First-principles data

(01-12) MoTi2C2N surface (P-3m1, #164) / r²SCAN / work function 3.59 eV
ZnSnN2 (zinc tin nitride) (Pmc2_1, #26) / r2SCAN+rVV10 / volume 13.4 Å³ per atom
MgSiN2 (P41212) / r²SCAN / static dielectric constant 8.3; vs expt.: MgSiN2 (Pna21): static permittivity = 10 (powder)
(010) Sc5SbTe5 surface (C2/m, #12) / r2SCAN+rVV10 / work function 3.79 eV
Be2CdTe3 (P4_2/mnm, #136) / r2SCAN+rVV10 / magnetic moment 0.00 μB per atom
Bi4BaK3O12 (Im-3m, #229) / r2SCAN+rVV10 / density 7.14 g/cm³ / energy above competing phases 0 meV/atom / cohesive energy 4.00 eV/atom / states at Fermi level 0.04 per eV per atom
(131) Ta6O surface (C2/m, #12) / r²SCAN / work function 4.41 eV
TaSi2 (tantalum disilicide) (Fddd, #70) / r²SCAN / formation energy -0.43 eV per atom; vs expt.: TaSi2 (P6222): formation enthalpy = -116.8 kJ/mol, or -0.4035 eV/atom
G-type lanthanum disilicate / r²SCAN / volume 14.3 Å³ per atom; vs expt.: La2Si2O7 (P-1): volume = 13.17 Å³/atom (diffraction)
NaBiS2 (sodium bismuth sulfide) (R-3m, #166) / G0W0 with spin-orbit coupling / calculated band gap 1.72 eV; vs expt.: NaBiS2 (alloy, Fm-3m): band gap = 1.4 eV (nanostructure, optical absorption)
HfAs2S2 (R-3m, #166), temperature: 300 / HSE06+D3 / share of the heat-carrying phonons' scattering that is by four-phonon collisions at 300 K by the Boltzmann equation in HSE06 14.0 % / free path beyond which half of the heat is carried at 300 K by the Boltzmann equation in HSE06 85.6 nm
Ir6Ta7B8 (P6/m, #175) / r²SCAN / density 16.67 g/cm³ / energy above competing phases 68 meV/atom / cohesive energy 7.75 eV/atom / states at Fermi level 0.34 per eV per atom